DFT results

Cr7Ge [Pm-3, no. 200], +2% equibiaxial strain in (111)
functional: DFT (r2SCAN)
calculated E_gap: 0.00 eV

TiPdPb [F-43m, no. 216]
functional: hybrid DFT (HSE06)
calculated E_gap: 0.60 eV

Na2SeO4 [Cmcm, no. 63], +1.5% uniaxial deformation along [010]
functional: DFT (r2SCAN)
calculated E_gap: 4.19 eV

Nb3GaN [Cmcm], +0.8% biaxial strain in the (001) plane
functional: optB88-vdW
calculated E_gap: 0.00 eV

SiCl4 [I-43m, no. 217]
functional: r²SCAN0
calculated E_gap: 8.36 eV

Cr2MoTe6 [C2/m, no. 12], in the unit cell of V2MoTe6
functional: hybrid DFT (HSE06)
remark: doubtful
calculated E_gap: 0.00 eV

NbWMo [Cmme], at 16 GPa
functional: DFT (LDA)
calculated E_gap: 0.00 eV

ordered CdS0.25Se0.5Te0.25 [P-4m2, no. 115]
functional: hybrid DFT (HSE06)
calculated E_gap: 1.46 eV

Y2C electride [R-3m], +1.8% shear strain between [0001] and [11-20]
functional: DFT (r2SCAN)
calculated E_gap: 0.00 eV
measured: unstrained Y2C (R-3m): band gap = 0 eV (metallic, no gap)

InAg2Sn4 [C2/m, no. 12], in the unit cell of PdAg2Sn4
functional: vdW-DF-cx
calculated E_gap: 0.00 eV

BaSrNb4O12 [P2/m], -2.4% biaxial strain in the (100) plane
functional: DFT-PBEsol
calculated E_gap: 2.88 eV
measured: unstrained Ba0.5Sr0.5Nb2O6 (alloy, P4bm): optical gap = 3.4 eV (indirect, with tail to 2.6 eV, photoelectrolysis quantum efficiency)

Ti2CSb [P6_3/mmc, no. 194]
functional: hybrid DFT (HSE06)
calculated E_gap: 0.00 eV

ordered InTe0.5Se0.25S0.25 [R3m, no. 160]
functional: rev-vdW-DF2
remark: doubtful: the gap is so narrow that the bands may be crossed or inverted
calculated E_gap: 0.03 eV

C30H12O4 [P-1, no. 2], under 4 GPa pressure
functional: DSH
calculated E_gap: 2.11 eV
measured: C30H12O4 (P-1): optical gap = 2.2 eV (film, UV-vis absorption onset)

Ag7Cu [Fmmm]
functional: PBEsol+D3(BJ)
calculated E_gap: 0.00 eV

Ba2InBiO6 [P4/mmm, no. 123], P4/mmm ordered phase, 33% dissimilar pairs
functional: DFT (r2SCAN)
remark: doubtful
calculated E_gap: 0.00 eV

β-InSe [P63/mmc], +2% uniaxial strain along [0001], other dimensions held
functional: optB86b-vdW
calculated E_gap: 0.47 eV
measured: unstrained InSe (P63/mmc): band gap = 1.34 eV (12 K, photoluminescence)

Tl4SnSe8 [R3m, no. 160]
functional: DFT-PBEsol
calculated E_gap: 0.00 eV

Mo2V2FeCoGa2 [P-4m2, no. 115], in the unit cell of Mo2Mn2FeCoGa2
functional: DFT (r2SCAN)
remark: doubtful
calculated E_gap: 0.00 eV

Ti [Pm-3n, no. 223]
functional: hybrid DFT (HSE06)
calculated E_gap: 0.00 eV
measured: Ti (P63/mmc): band gap = 0 eV (a metal, no gap)

MgPdAu6 [I4/mmm, no. 139]
functional: DFT (r2SCAN)
calculated E_gap: 0.00 eV

Ga2AlNAs2 [P3m1], on the lattice of Ga2AlNP2
functional: DFT-PBEsol
calculated E_gap: 0.00 eV

Co8Ni [I4/mmm, no. 139]
functional: DFT (r2SCAN)
calculated E_gap: 0.00 eV

Hg5S3Se2 [Cm], +0.8% uniaxial strain along [010]
functional: PBE0
calculated E_gap: 0.64 eV

ZrSeTe [P2_1/m, no. 11]
functional: DFT (LDA)
calculated E_gap: 0.00 eV

In5Ga2As7 [R3m]
functional: hybrid DFT (HSE06)
calculated E_gap: 0.37 eV

Sn3Br4I2 [P-3m1, no. 164], +1% equibiaxial strain in (0001)
functional: hybrid DFT (HSE06)
calculated E_gap: 2.63 eV

Hf3NbO8 [Cmmm, no. 65], +2% uniaxial deformation along [001]
functional: HSE12s
remark: doubtful: a missing or small moment may come from starting with too little spin, or none
calculated E_gap: 0.00 eV

Mn2Rh3Sb [P-3m1, no. 164], +3% biaxial strain parallel to (0001), zero out-of-plane strain
functional: mBEEF
calculated E_gap: 0.00 eV

CaLa2Ni4Ga2 [C2/m, no. 12], +0.75% shear deformation between [001] and [010]
functional: DFT-PBEsol
calculated E_gap: 0.00 eV

HfFe4Al8 [I4/mmm], at 10 GPa
functional: hybrid DFT (HSE06)
calculated E_gap: 0.00 eV

BaIrRh2In4 [R-3m, no. 166]
functional: DFT (r2SCAN)
calculated E_gap: 0.00 eV